Computed values

1. willemite-II trisilicon tetranitride [I-43d]: LDA theoretical largest energy gap near the Fermi level 3.884 eV, theoretical gap between the highest occupied and lowest unoccupied levels 3.884 eV [measured: Si3N4 (amorphous): band gap 5.0 eV (approximate value)]
2. elemental iodine [Cmcm], Se on a lattice site (site 2 of 2), 1 in 32: HSE06+D3(BJ) theoretical largest energy gap near the Fermi level 1.229 eV, total magnetization of the cell 1 μB, maximum site-projected spin moment 0.369 μB [measured: undoped I (phase not stated): band gap 1.3 eV (approximate)]
3. WMo3S6Se2 [Imm2], neutral H interstitial, 24-atom cell: r2SCAN+D3(BJ) (remark: doubtful) theoretical largest energy gap near the Fermi level 0.720 eV
4. MgHgZnS3 [P3m1]: r2SCAN0 theoretical largest energy gap near the Fermi level 2.862 eV, theoretical gap between the highest occupied and lowest unoccupied levels 2.862 eV
5. gahnite (zinc aluminate), Sc dopant on an Al site, 1 in 16: HSE06 theoretical largest energy gap near the Fermi level 5.901 eV, theoretical gap between the highest occupied and lowest unoccupied levels 5.901 eV
6. cadmium metagermanate perovskite, Si dopant on a Ge site, 1 in 8: DD-r2SCANH theoretical largest energy gap near the Fermi level 3.984 eV, theoretical gap between the highest occupied and lowest unoccupied levels 3.984 eV
7. In3PAs2 [P6_3mc], neutral As vacancy (site 1 of 2), 36-atom cell: SCAN0 (remark: doubtful) theoretical largest energy gap near the Fermi level 0.234 eV, theoretical gap between the highest occupied and lowest unoccupied levels 0.234 eV [measured: undoped In3PAs2 (alloy, F-43m): band gap 0.7 eV (0 K, transmission edge and photoluminescence)]
8. Mg6ZrO8 [Fm-3m], P dopant on an O site (5-fold site), 1 in 32: optB86b-vdW theoretical largest energy gap near the Fermi level 2.258 eV, theoretical gap between the highest occupied and lowest unoccupied levels 0.581 eV
9. ordered Ga0.75Al0.25P0.75As0.25 [Pm]: EV93 theoretical largest energy gap near the Fermi level 1.648 eV, theoretical gap between the highest occupied and lowest unoccupied levels 1.648 eV
10. LaAlGeO5 [C2/c]: r²SCAN theoretical largest energy gap near the Fermi level 4.426 eV, theoretical gap between the highest occupied and lowest unoccupied levels 4.426 eV
11. YLuO3 [R-3], Sc dopant on an Y site, 1 in 6: DD-r2SCANH theoretical largest energy gap near the Fermi level 7.123 eV, theoretical gap between the highest occupied and lowest unoccupied levels 7.123 eV
12. wolframite-type nickel(II) molybdate [P2/c], C dopant on an O site (next to 2 Mo and 1 Ni), 1 in 32: r2SCAN+rVV10 (remark: not the ground state) theoretical largest energy gap near the Fermi level 0.611 eV, theoretical gap between the highest occupied and lowest unoccupied levels 0.611 eV [measured: undoped NiMoO4 (P2/c): band gap 1.7 eV (polycrystal, 295 K, optical reflectance edge)]
13. Cs2LuAgCl6 [Fm-3m], neutral Lu vacancy, 40-atom cell: HSE06 theoretical largest energy gap near the Fermi level 4.000 eV, theoretical gap between the highest occupied and lowest unoccupied levels 0.797 eV, total magnetization of the cell 3 μB, maximum site-projected spin moment 0.423 μB
14. Mg2SiO4 [P-3m1]: LDA+U theoretical largest energy gap near the Fermi level 4.737 eV, theoretical gap between the highest occupied and lowest unoccupied levels 4.737 eV [measured: Mg2SiO4 (forsterite, Pnma): band gap 8.8 eV (298 K, approximate value)]
15. Fr2GeP2 [Ibam], Nb dopant on a Ge site, 25% Nb: r²SCAN (remark: doubtful) theoretical largest energy gap near the Fermi level 0.518 eV
16. CaWO4 [C2/c], Mo substituting for W, 1 in 4: r²SCAN theoretical largest energy gap near the Fermi level 4.038 eV, theoretical gap between the highest occupied and lowest unoccupied levels 4.038 eV